Task: estimate the PW91 result for C15 TaV$_2$ (Fd$\bar{3}$m).
Answer: electronic DOS in a window of about ±0.2 eV centered on the Fermi energy 1.274 states/eV per atom

Task: estimate the WC result for InAl$_2$P$_2$As (P3m1) (remark: doubtful: it includes the strain energy of another functional's geometry).
Answer: formation enthalpy -0.4 eV/atom

Q: What does r2SCAN+rVV10 give for Pt (Fm$\bar{3}$m)?
A: The electronic DOS in a window of about ±0.4 eV centered on the Fermi energy is 1.452 states/eV per atom.

Task: estimate the PET-OMAD-S (machine-learned potential) result for SnGe4C (I-4m2).
Answer: formation enthalpy 0.5 eV/atom

Task: estimate the GGA-PBEsol result for AlCu (P4/nmm).
Answer: electronic DOS in a window of about ±0.2 eV centered on the Fermi energy 0.248 states/eV per atom, ⟨v$_F$⟩ 9.008 10⁵ m/s, free-carrier plasma energy averaged over all directions 7.101 eV, ħω_p,ab 7.623 eV, unscreened plasma frequency along c 5.919 eV and (ρλ)_avg over directions 10.57 10⁻¹⁶ Ω m²

Q: What does LDA give for PdZnF6 (R-3) (on the lattice of PdCdF6)?
A: The computed band gap is 1.5 eV.

Task: estimate the GFN1-xTB (tight binding) result for B$_2$NAs (P$\bar{4}$m2) ((100)-plane biaxial strain: -1%).
Answer: E$_{strained}$ − E$_{unstrained}$ 3.292 meV/atom and average in-plane stress (σ$_{xx}$ + σ$_{yy}$)/2 (tensile > 0) -5.602 GPa

Task: estimate the LDA result for zinc-blende CdSe (remark: doubtful: it includes the strain energy of another functional's geometry).
Answer: formation enthalpy -0.5 eV/atom
Measurements on CdSe (α, P63mc) find a formation enthalpy of -141.9 kJ/mol (298.15 K, from vapour pressure at 813-1013 K, Knudsen effusion).

Q: What does GGA-PBEsol give for Ta$_2$MoN$_3$ (P$\bar{6}$2m)?
A: The formation enthalpy is -1.1 eV/atom.

Q: What does PET-OMAD-S (machine-learned potential) give for In2PAs (I-42d)?
A: The bulk modulus B$_0$ is 59 GPa.

Task: estimate the GGA-PBEsol result for Cu3TaS4 (I-42m) (remark: doubtful).
Answer: m$_h$* (harmonic average over directions) 1.924 m₀

Q: What does GGA-PBE give for trigonal LiNbO$_3$ (remark: doubtful)?
A: The m$_e$* is 1.14 m₀.

Task: estimate the PET-OMAD-S (machine-learned potential) result for CdZn$_3$Se$_4$ (Cm).
Answer: Voigt–Reuss–Hill shear modulus 22.94 GPa, Young's modulus E in the Hill approximation 60.87 GPa, Poisson's ratio from the Hill-averaged bulk and shear moduli 0.327, longitudinal wave velocity of the polycrystalline aggregate 4.041 km/s, polycrystalline shear wave velocity 2.051 km/s and θ$_D$ from the mean sound velocity 238.1 K

Q: What does GGA-PBEsol give for ScInN2 (P4/mmm) (1 + 1 superlattice)?
A: The density ρ is 6.548 g/cm³, the average nearest-neighbor distance is 2.275 Å, the cell parameter a is 3.217 Å, the cell parameter along the c axis is 4.602 Å, the Sc–neighbour distance averaged over the 6 closest atoms is 2.283 Å and the In–neighbour distance averaged over the 6 closest atoms is 2.283 Å.

Task: estimate the PET-OMat-S (machine-learned potential) result for NaLi$_2$P (Fm$\bar{3}$m).
Answer: Voigt–Reuss–Hill shear modulus 26.56 GPa, Young's modulus E in the Hill approximation 65.08 GPa, C$_{11}$ 69.59 GPa, C$_{12}$ 24.40 GPa, C$_{44}$ 29.59 GPa and Poisson's ratio from the Hill-averaged bulk and shear moduli 0.225

Q: What does PBE+D3 give for fcc Cu (uniaxial [111] strain of +1%)?
A: The cell volume per atom is 11 Å³ per atom.
Experimentally, unstrained Cu (Fm-3m) has a volume of 11.60 Å³/atom (diffraction).

Q: What does GGA-PBEsol give for antifluorite Li$_2$Te (+2.4% [111] uniaxial strain, lateral dimensions fixed)?
A: The m$_e$* is 0.35 m₀.

Task: estimate the r²SCAN result for TaWMoAl (F$\bar{4}$3m).
Answer: electronic DOS in a window of about ±0.2 eV centered on the Fermi energy 1.010 states/eV per atom, ⟨v$_F$⟩ 3.674 10⁵ m/s, Voigt–Reuss–Hill shear modulus 39.72 GPa, Young's modulus E in the Hill approximation 112.5 GPa, C$_{11}$ 229.6 GPa and C$_{12}$ 220.3 GPa

Task: estimate the GGA-PBEsol result for LiPdAl$_2$ (Fm$\bar{3}$m).
Answer: bulk modulus B$_0$ 114 GPa

Task: estimate the HSE06@PBE result for GaInBP$_3$ (P3m1).
Answer: computed min. direct gap 0.895 eV

Q: What does GGA-PBE give for hcp Cd?
A: The C$_{13}$ is 44.60 GPa, the C$_{33}$ is 59.77 GPa, the C$_{44}$ is 4.41 GPa, the Poisson's ratio from the Hill-averaged bulk and shear moduli is 0.440, the longitudinal wave velocity of the polycrystalline aggregate is 2.656 km/s and the polycrystalline shear wave velocity is 0.867 km/s.
Measurements on it find a C13 of 40.6 GPa (hcp, single crystal), a C33 of 51.3 GPa (hexagonal, single crystal, 293 K, ultrasonic), a C44 of 19.8 GPa (hexagonal, single crystal, 298 K), a Poisson's ratio of 0.3 (polycrystal, 295 K), a longitudinal speed of sound of 2.78 km/s (plate (bulk) velocity) and a transverse speed of sound of 1.5 km/s (polycrystal, 293 K).

Q: What does GGA-PBEsol give for GaAlN2 (P3m1) (-1.2% biaxial strain in the (0001) plane)?
A: The strain perpendicular to the (0001) plane is 0.612 %.

Task: estimate the GGA-PBEsol result for LaRu$_2$P$_2$ (I4/mmm) (with the lattice vectors of LaRu$_2$Si$_2$).
Answer: electron-phonon resistivity at 300 K 40 micro-ohm cm
As measured, unstrained LaRu2P2 (I4/mmm) has a resistivity of 110 μΩ cm (in the basal plane, 300 K, as recorded in the Material Properties Open Database).

Task: estimate the GGA-PBEsol result for cubic Na$_3$SbSe$_4$ ((001)-plane biaxial strain: +1%).
Answer: E$_{strained}$ − E$_{unstrained}$ 0.306 meV/atom and average in-plane stress (σ$_{xx}$ + σ$_{yy}$)/2 (tensile > 0) 0.388 GPa